Calculated properties

[GGA-PBEsol] MoW3S5Se3 (space group Pm), Mo_Se^0 defect (next to 1 Mo and 2 W), 24-atom cell, from the pure elements (remark: doubtful: it includes the strain energy of another functional's geometry): formation energy E_f = 5.1 eV
[r²SCAN] Fe6Co5Ni (space group Pmmm): density of electronic states g(E) within roughly 0.4 eV on either side of the Fermi level = 0.546 states/eV per atom, spin polarisation near the Fermi level = -52.77 %, maximum spin magnetic moment on a single atom = 3.099 μ_B
[GGA-PBEsol] rock-salt cesium fluoride (space group Fm-3m), (1 1 0) face, 10.5 Å film: mean NN distance = 2.863 Å, height difference between the highest and lowest nuclei in the film = 8.287 Å, min. internuclear distance = 2.819 Å
[GGA-PBEsol] Sn2S3Se (space group Imm2), (1 1 0) face, 10.5 Å film: CBM depth below vacuum = 5.2 eV
[GGA-PBE] Ti3Co3GeSi2 (space group P-62m): enthalpy of formation = -0.7 eV atom⁻¹
[PBE+D3(BJ)] MoSSe (space group P-3m1), free-standing 2D crystal, 3 layers (remark: doubtful): VBM depth below vacuum = 4.6 eV
[rev-vdW-DF2] alpha-GeSe (space group Pnma), sheet, 4 layers: mean NN distance = 2.569 Å, thickness d from the bottommost to the topmost atom = 19.15 Å, average spacing between adjacent layers = 5.516 Å
[GGA-PBEsol] CdZnS2 (space group R3m): cell length a = 3.939 Å, lattice parameter c = 19.55 Å
[BLYP] PtSnTe4, film with its surfaces parallel to the (110) planes, about 11 Å thick ({100} on the underlying cubic axes): CBM depth below vacuum = 4.5 eV
[GGA-PBE] IrAg (space group P4/mmm): calculated electronic band gap = 0.0 eV
[PET-OMat-S (machine-learned potential)] NiRuGe2 (space group P2_1), (0 0 1) face, 14.2 Å film: surface energy per unit area = 1.6 J/m²
[r²SCAN+rVV10] SnPb2Se3 (space group Immm), (1 0 0) face, 4.3 Å film: calculated smallest valence-to-conduction band gap at the same k-point = 1.813 eV [measured: SnPb2Se3 (alloy, Fm-3m): band gap = 0.1 eV (film, doped, 2 K, infrared Landau-level magneto-spectroscopy)]
[PET-OMAD-S+D3(BJ) (machine-learned potential)] Hg3S2Te (space group P3m1): average volume per atom = 27 A^3/atom
[GGA-PBEsol] MgZnSSe (space group P3m1): average volume per atom = 23 A^3/atom
[GGA-PBEsol] Th2SiGe, (010) film, about 12 Å thick (on the ordered crystal's own axes), with Sc for the outermost Th: density of electronic states g(E) within roughly 0.2 eV on either side of the Fermi level = 0.934 states/eV per atom
[rSCAN] Si2GeSn (space group R3m): calculated smallest valence-to-conduction band gap at the same k-point = 0.152 eV
[revPBE+D3(BJ)] GaInPAs (space group R3m), (11-20) face, 4.1 Å film: VBM depth below vacuum = 5.3 eV
[GFN1-xTB (tight binding)] CSi3 (space group P2/m): density of electronic states g(E) within roughly 0.4 eV on either side of the Fermi level = 0.137 states/eV per atom
[PW91] Al5Cd2 (space group I4/mmm), (1 0 0) face, 5.9 Å film: work function φ = 3.7 eV
[MACE-MPA-0 (machine-learned potential)] Al3PtPd3Ge (space group R3): enthalpy of formation = -0.8 eV atom⁻¹
[GGA-PBEsol] WTaC (space group P3m1) (remark: without LO-TO splitting): maximum zone-center phonon frequency (no LO-TO splitting) = 682 cm^-1
[DFT-LDA] SbAsI6 (space group R3), free-standing 2D crystal, 1 layer: calculated smallest valence-to-conduction band gap at the same k-point = 2.136 eV
[GGA-PBE] Ag2Y3 (space group P4/mbm), (1 0 0) face, 8.3 Å film: work function φ = 3.4 eV
[GGA-PBEsol] cubic boron arsenide (space group F-43m): enthalpy of formation = 0.0 eV atom⁻¹